Simulation summary

Mn2Fe3Ni2 (I4mm), -3% biaxial strain in the (110) plane, other dimensions held; hybrid DFT (HSE06) (remark: doubtful: the average over energy may be far from the value at the Fermi level itself, and can even change the other way); D(E) averaged from about 0.2 eV below to about 0.2 eV above EF: 0.403 states/eV per atom
PuCl3, sheet; PET-OMat-S (machine-learned potential); E_f: -2.18 eV atom⁻¹
C8H6N2O2Se4 (P-1); rVV10; E_f: -0.10 eV atom⁻¹
MoVTi2S8 (Pmm2); BEEF-vdW; D(E) averaged from about 0.4 eV below to about 0.4 eV above EF: 0.475 states/eV per atom
Al2GaTe3 (C2/m); rev-vdW-DF2; E_f: -0.37 eV atom⁻¹
C16H6S6 (C2/c), pressurized to 3 GPa; rVV10; computed smallest direct gap: 1.463 eV
RuTaLiSi (F-43m); hybrid DFT (HSE06); atomic volume: 13.4 A^3/atom
CsIO3 (R3m), -2.4% biaxial strain parallel to (0001); DFT (r2SCAN); atomic volume: 19.8 A^3/atom; vs measured: unstrained CsIO3 (R3m): volume 20.37 Å³/atom (296 K, diffraction)